Simulation summary

formula, space group, system, method, result, lab value
dibarium nitride (Ba2N), R-3m, -, DFT (PBEsol), lattice constant a 3.941 Å; lattice constant c 22.48 Å; density 4.758 g/cm³; mean distance to the nearest neighbour 2.717 Å; shortest distance between two atoms 2.717 Å, "a = 4.029, c = 22.425 Å (293 K, diffraction)"
Al4GeO8, C2/m, "Zn at the Al position (4-fold site), 12.5% Zn", DFT (PBE), lattice constant a 12.00 Å; lattice constant b 2.959 Å; lattice constant c 9.313 Å; mean distance from the doped site to its 4 nearest neighbours 1.927 Å; change in volume per atom 2.002 %, -
Li5In4 intermetallic, -, "(0001) surface slab, about 9 Å thick ({111} on the underlying cubic axes)", DFT (PBEsol), lattice constant a 4.716 Å; mean distance to the nearest neighbour 2.858 Å; height between the outermost atoms 7.696 Å, -
chalcopyrite copper indium diselenide, I-42d, -, r2SCAN meta-GGA, lattice constant a 5.809 Å; lattice constant c 11.66 Å, "a = 5.78, c = 11.6 Å (chalcopyrite, 300 K)"
YScNb2O8, P2, -, DFT (PBEsol), lattice constant a 5.007 Å; lattice constant b 5.397 Å; lattice constant c 5.155 Å, -
Sn4S5Se3, P1, "Sb substituting for S (site 5 of 5), 1 in 10", PBE+D3(BJ), lattice constant a 3.752 Å; lattice constant b 6.447 Å; lattice constant c 12.44 Å; mean distance from the doped site to its 3 nearest neighbours 2.987 Å; change in volume per atom 0.601 %, -
tantalum boride Ta3B4, Immm, "Ti at the Ta position (12-fold site), 1 in 15", DFT (PBEsol), lattice constant a 3.117 Å; lattice constant b 3.271 Å; lattice constant c 13.96 Å; mean distance from the doped site to its 12 nearest neighbours 2.429 Å; change in volume per atom -0.466 %, -
aluminum selenide (Al2Se3), Cc, -, DFT (PBEsol), lattice constant a 11.66 Å; lattice constant b 6.700 Å; lattice constant c 7.327 Å, -
yttrium aluminum germanide YAl2Ge2, P-3m1, "As at the Ge position, 1 in 12", DFT (PBEsol), lattice constant a 4.254 Å; lattice constant c 6.493 Å; mean distance from the doped site to its 4 nearest neighbours 2.567 Å; change in volume per atom 0.310 %, -
copper zinc hafnium selenide Cu2ZnHfSe4, I-4, "In at the Zn position, 1 in 4", DFT (PBEsol), lattice constant a 5.624 Å; lattice constant c 11.53 Å; mean distance from the doped site to its 4 nearest neighbours 2.714 Å; change in volume per atom 1.737 %, -
NiCuAl2 intermetallic, P4/mmm, -, DFT (PBE), lattice constant a 2.922 Å; lattice constant c 5.943 Å, -
ordered In0.75Ga0.25Te0.5Se0.5, P3m1, "Cd at the In position (next to 1 In and 3 Te), 1 in 12", PBE+D3(BJ), lattice constant a 4.130 Å; lattice constant c 16.40 Å; mean distance from the doped site to its 4 nearest neighbours 2.774 Å; change in volume per atom -0.971 %, -
SnBiSbTe4, R3m, "As at the Te position (next to 3 Bi and 3 Sn), 1 in 16", rev-vdW-DF2, lattice constant a 4.366 Å; lattice constant c 41.37 Å; mean distance from the doped site to its 6 nearest neighbours 3.030 Å; change in volume per atom -2.480 %, -
SnGePAs, Cm, -, DFT (PBEsol), lattice constant a 6.994 Å; lattice constant b 3.744 Å; lattice constant c 6.997 Å, -
ordered W0.5Mo0.5O2, Cm, -, PBE+D3(BJ), lattice constant a 10.12 Å; lattice constant b 2.819 Å; lattice constant c 4.883 Å; density 8.304 g/cm³; mean distance to the nearest neighbour 2.029 Å; β of the conventional cell 99.26 °, -
CoPtCu intermetallic, P3m1, -, DFT (PBEsol), lattice constant a 2.636 Å; lattice constant c 6.276 Å, -
TiMn2, P63/mmc, "Cr substituting for Mn (site 2 of 2), 12.5% Cr", DFT (PBEsol), lattice constant a 4.704 Å; lattice constant c 7.690 Å; mean distance from the doped site to its 6 nearest neighbours 2.382 Å; change in volume per atom 0.892 %, -
ZrSi2, Fddd, "Ga substituting for Si, 1 in 24", DFT (PBE), lattice constant a 5.119 Å; lattice constant b 8.707 Å; lattice constant c 9.019 Å; mean distance from the doped site to its 14 nearest neighbours 2.996 Å; change in volume per atom 0.603 %, -
WZ aluminum arsenide, -, -, DFT (PBE), lattice constant a 4.047 Å; lattice constant c 6.651 Å; density 3.588 g/cm³; mean distance to the nearest neighbour 2.481 Å; mean distance from As to its 4 nearest neighbours 2.483 Å, AlAs (F-43m): density 3.7 g/cm³
Hf6CN5, P2/m, "Sb at the Hf position (site 2 of 4), 16.7% Sb", DFT (PBEsol), lattice constant a 5.646 Å; lattice constant b 3.217 Å; lattice constant c 7.962 Å; mean distance from the doped site to its 6 nearest neighbours 2.402 Å; change in volume per atom 5.020 %, -
Sc3BIn, R-3m, "N at the B position, 1 in 7", DFT (PBEsol), lattice constant a 6.512 Å; lattice constant c 7.970 Å; mean distance from the doped site to its 6 nearest neighbours 2.246 Å; change in volume per atom -2.171 %, -
HfZrCN, P3m1, -, DFT (PBEsol), lattice constant a 3.187 Å; lattice constant c 5.483 Å, -
perovskite KTO, -, "Pb at the K position, 25% Pb", r2SCAN meta-GGA, lattice constant a 4.012 Å; mean distance from the doped site to its 12 nearest neighbours 2.812 Å; change in volume per atom 1.181 %, -
ordered Sn0.5Ge0.25Si0.25, -, "(010) surface slab, about 8 Å thick (on the ordered crystal's own axes)", DFT (PBEsol), lattice constant a 5.984 Å; lattice constant b 5.994 Å; mean distance to the nearest neighbour 2.610 Å; height between the outermost atoms 5.664 Å, -